DFT results

Task: estimate the PBEsol result for Au1 Cu4 Lu1 (space group No. 216).
Answer: cell volume per atom 14.0 Å^3/atom

Task: estimate the r2SCAN result for Ag1 F6 Ga1 Sn1 (space group No. 143) (remark: doubtful: two programs disagree under PBEsol).
Answer: unit-cell edge length c 4.552 Å and mean nearest-neighbour distance 2.014 Å

Q: What does PBEsol give for C1 Ge2 Pb2 Si3 (space group No. 5)?
A: The electronic density of states near the Fermi level (within about 0.4 eV) is 0.129 states/eV per atom, the frequency of the highest optical mode at Γ in the computed cell is 777.7 cm-1 and the ΔH<sub>mix</sub> relative to CGe<sub>2</sub>Si<sub>5</sub> (I-42m) and CGe<sub>2</sub>Pb<sub>5</sub> (I-42m) is 77.46 meV/atom.

Q: What does r2SCAN give for O8 Ta2 W1 (space group No. 8) ((001) in-plane biaxial strain of +2.25%) (remark: without LO-TO splitting)?
A: The top zone-centre optical mode is 910 cm-1.

Q: What does WC give for CsKH2 (space group R3m) (on the lattice of RbKH2)?
A: The calculated minimum vertical band gap is 2.508 eV.

Task: estimate the r2SCAN result for La2 Ni1 O6 V1 (space group No. 148) (remark: not the ground state).
Answer: cell volume per atom 11.8 Å^3/atom

Task: estimate the AM05 result for MnP-type NiSi (space group No. 62) (remark: doubtful).
Answer: electronic density of states near the Fermi level (within about 0.2 eV) 0.248 states/eV per atom

Task: estimate the HSE06 result for Cu1 Ga2 La1 (space group No. 166).
Answer: K<sub>0</sub> 74 GPa

Task: estimate the EAM (force field) result for Ag3 Pt4 (space group No. 139).
Answer: C44 54.21 GPa, Poisson's ratio (Hill) 0.361, polycrystalline longitudinal elastic wave velocity v<sub>l</sub> 3.655 km/s, polycrystalline transverse sound velocity 1.704 km/s and elastic Debye temperature θ<sub>D</sub> 228.8 K

Task: estimate the r2SCAN result for Cd1 Se4 Si1 Tl2 (space group No. 121).
Answer: cell volume per atom 27.5 Å^3/atom

Task: estimate the PET-OMAD-S (machine-learned potential) result for Hf1 O3 Pb1 (space group No. 11).
Answer: Hill shear modulus 47.30 GPa, VRH-averaged elastic modulus E 118.5 GPa, Poisson's ratio (Hill) 0.253, polycrystalline longitudinal elastic wave velocity v<sub>l</sub> 3.829 km/s, polycrystalline transverse sound velocity 2.202 km/s and elastic Debye temperature θ<sub>D</sub> 296.8 K

Task: estimate the MACE-MPA-0 (machine-learned potential) result for O4 Sn1 Sr2 (space group No. 64) (pressure: 5 GPa).
Answer: cell volume per atom 14.7 Å^3/atom

Task: estimate the HISS result for C1 N1 Nb1 Zr1 (space group No. 11).
Answer: calculated electronic band gap 0.00 eV

Task: estimate the GFN1-xTB (tight binding) result for As3 In6 N1 P2 (space group No. 156).
Answer: C44 12.26 GPa, Poisson's ratio (Hill) 0.371, Vickers hardness predicted by an empirical model 2.461 GPa, polycrystalline longitudinal elastic wave velocity v<sub>l</sub> 3.845 km/s, polycrystalline transverse sound velocity 1.739 km/s and elastic Debye temperature θ<sub>D</sub> 198.6 K

Q: What does PBEsol give for Ag1 F5 Ga1 Rb1 (space group No. 47) (remark: without LO-TO splitting)?
A: The top zone-centre optical mode is 545 cm-1.

Task: estimate the rVV10 result for SnPtS2Te2 (space group P2/m) (-3.6% uniaxial strain along [100]) (remark: doubtful: it relaxed to a cell whose proportions differ from the given one's by over 8%).
Answer: lowest optical-branch frequency at the BZ center (negative for an imaginary mode) 68.26 cm-1

Task: estimate the r2SCAN result for B1 Ga4 In1 Sb6 (space group No. 156) (remark: without LO-TO splitting).
Answer: top zone-centre optical mode 548 cm-1

Task: estimate the optB86b-vdW result for δ-WN (space group P-6m2).
Answer: electronic density of states near the Fermi level (within about 0.2 eV) 0.510 states/eV per atom and mean Fermi speed 7.138 10⁵ m/s

Task: estimate the PBEsol result for Fe1 O1 Pd1 Te1 (space group No. 129) (pressure: 4.5 GPa).
Answer: ΔV/V<sub>0</sub> -3.730 %

Task: estimate the HSEsol result for W4TiC5 (space group P-6m2).
Answer: calculated electronic band gap 0.00 eV

Q: What does r2SCAN+D3(BJ) give for Cl3 H4 N1 Sn1 (space group No. 146)?
A: The cell volume per atom is 19.9 Å^3/atom.

Task: estimate the MACE-MPA-0 (machine-learned potential) result for C1 O1 Zr2 (space group No. 123).
Answer: Hill shear modulus 115.4 GPa, VRH-averaged elastic modulus E 300.4 GPa, C11 401.0 GPa, C12 207.8 GPa, C13 141.3 GPa and C33 487.7 GPa

Task: estimate the PBEsol result for Bi1 In1 (space group No. 129) ((001) in-plane biaxial strain of +0.8%).
Answer: out-of-plane strain normal to (001) -1.066 %

Task: estimate the HSE06 result for Al4 As1 P2 Sb1 (space group No. 38) ((001) in-plane biaxial strain of -0.75%).
Answer: calculated electronic band gap 0.99 eV

Q: What does LAK give for Au1 Cu3 (space group No. 194)?
A: The electronic density of states near the Fermi level (within about 0.2 eV) is 0.311 states/eV per atom.

Q: What does SOGGA11 give for Mo1 N4 Ti3 (space group No. 187)?
A: The formation enthalpy is -1.21 eV/atom.

Task: estimate the PBEsol result for SrLaPSe (space group R3m) (+1.6% biaxial strain in the (0001) plane) (remark: doubtful).
Answer: average electronic part of the relative permittivity 8.859 and direction-averaged n(0) 2.976

Q: What does r2SCAN+SOC give for ordered Rb<sub>0.5</sub>Li<sub>0.5</sub>Br (space group No. 71) (uniaxial strain ∥ [100]: -1.5%)?
A: The cell volume per atom is 31.3 Å^3/atom.
Measurements on unstrained Rb0.5Li0.5Br (Cmcm) find a volume of 31.56 Å³/atom (diffraction).

Q: What does LDA give for anti-Ruddlesden-Popper Na<sub>4</sub>OI<sub>2</sub> (remark: doubtful: it includes the strain energy of another functional's geometry)?
A: The formation enthalpy is -1.51 eV/atom.

Task: estimate the PBEsol result for Ag1 In2 Zn1 (space group No. 99).
Answer: calculated electronic band gap 0.00 eV

Task: estimate the HISS result for YVOSe2 (space group C2/m) (at 2.5 GPa).
Answer: cell volume per atom 17.5 Å^3/atom

Task: estimate the PBEsol result for In2H2O2SeS (space group Pm).
Answer: formation enthalpy -0.99 eV/atom